Computed values

Q: What does HSE06 give for the (100) surface of BaPdGeSi2 in I4mm (8.8 Å film)?
A: The electron work function is 3.6 eV.

Q: What does PBEsol give for GaSn2Sb in I-42d, No. 122?
A: The density of states within about 0.2 eV of the Fermi energy is 0.052 states/eV per atom, the shear modulus (VRH average) is 22.92 GPa, the E_VRH is 58.59 GPa, the elastic modulus C11 is 65.07 GPa, the elastic modulus C12 is 34.05 GPa and the elastic modulus C13 is 32.88 GPa.

Task: estimate the HSE06 result for the (101) face of RuNi4Al5 in P4/m, No. 83 (film thickness 10.7 Å).
Answer: electron work function 4.5 eV

Q: What does r²SCAN+rVV10 give for the (10-11) face of Co3Sn4 in R-3m, No. 166 (film thickness 10.3 Å)?
A: The density of states within about 0.2 eV of the Fermi energy is 0.885 states/eV per atom.

Q: What does r²SCAN give for In3Te2 in R-3m?
A: The density of states within about 0.2 eV of the Fermi energy is 0.304 states/eV per atom.

Task: estimate the r²SCAN result for the (100) face of Be2HgZn3S6 in C2, No. 5 (film thickness 5.6 Å).
Answer: surface energy 0.6 J/m^2

Q: What does PBEsol give for the (10-10) face of Sc3Pd2In3 in P-62m, No. 189 (film thickness 19.2 Å)?
A: The electron work function is 3.7 eV.

Q: What does PBEsol give for Te_S× (site 3 of 3) in a sheet of ordered HfS1.5Te0.5 (36-atom simulation cell, with respect to the elemental phases)?
A: The ΔE_f is 1.3 eV.

Q: What does rev-vdW-DF2 give for Bi2Te2Se in C2/m, No. 12?
A: The B_0 is 32 GPa.
Experimentally, Bi2Te2Se (alloy, R-3m) has a bulk modulus of 38.3 GPa (synchrotron powder diffraction).

Q: What does HISS+SOC give for the (10-10) face of K4ZnSb2 in R-3m, No. 166 (film thickness 8.6 Å)?
A: The calculated minimum direct band gap is 0.925 eV.

Q: What does r²SCAN give for a neutral P vacancy in BaAuP in P-3m1 (54-atom cell)?
A: The average nearest-neighbor outward relaxation at the defect site is 0.226 angstrom and the largest displacement magnitude among host-lattice atoms is 0.226 angstrom.

Q: What does MACE-MPA-0 (machine-learned potential) give for Tl substituting for In in ZnIn2 in Fm-3m (1 in 16)?
A: The substitution energy is 0.2 eV.